Calculated properties

crystal; space group; system; theory; remark; result; experimental value
ScZrRuIr; #216; -; revTPSS; -; DOS near E_F (about ±0.2 eV) 0.235 states/eV per atom; -
AlB2-type TiB2; #191; -; HSE06 hybrid DFT; -; DOS near E_F (about ±0.4 eV) 0.107 states/eV per atom; -
Ca2N2F; #15; -; DFT (PBEsol); -; lowest q = 0 optical phonon frequency ν_opt (minus sign if imaginary) 139.6 cm-1; -
TiAuGa; F-43m; -; GW (G0W0 from r²SCAN); -; calculated lowest direct bandgap 1.543 eV; -
K2NaLiCu4Se4; #12; -; DFT (PBEsol); doubtful: the gap is so narrow that the bands may be inverted; hole effective mass (harmonic mean over directions) 0.097 m_0; -
Hf2Mn3Ir; R-3m; -3% biaxial strain in the (11-20) plane; optPBE-vdW; "not the ground state; doubtful"; average volume per atom 14.6 Å³ per atom; -
WMo2Ni; I4/mmm; -; r2SCAN meta-GGA; -; lowest q = 0 optical phonon frequency ν_opt (minus sign if imaginary) 144.3 cm-1; -
ordered Sn2.5Ge1.5C; #160; at 4 gigapascals; DFT (PBEsol); -; lowest q = 0 optical phonon frequency ν_opt (minus sign if imaginary) 29.56 cm-1; -
La5Lu3O12; Pm; -; r2SCAN meta-GGA; -; "⟨ε_∞⟩ 4.652; zero-frequency electronic refractive index (directional average) 2.157"; -
CaSbN; #11; -; DFT (PBEsol); -; E_f -0.62 eV atom⁻¹; -
Hg3In3As2PSe3; #8; -; DFT-LDA; -; E_f -0.28 eV atom⁻¹; -
V4C2SSe; P-6m2; -; DFT (PBEsol); -; electron-phonon resistivity at 300 K 39.0 μΩ·cm; -
HfSeH2; #31; +1% strain applied along the [100] axis; DFT (PBEsol); -; lowest q = 0 optical phonon frequency ν_opt (minus sign if imaginary) 95.99 cm-1; -
tetradymite (Bi2Te2S); #166; -; vdW-DF2; without LO-TO splitting; ω_max(Γ) 176 cm-1; -
Bi2OS2; #12; -; DFT (PBEsol); -; calculated lowest direct bandgap 1.429 eV; Bi2OS2 (P4/nmm): optical gap 0.99 eV (from a Tauc plot that assumes a direct transition, at an unstated temperature, by diffuse reflectance, on a powder)
Al2Te3; #9; at 1 gigapascals; PET-OMat-S (machine-learned potential); -; average volume per atom 31.8 Å³ per atom; -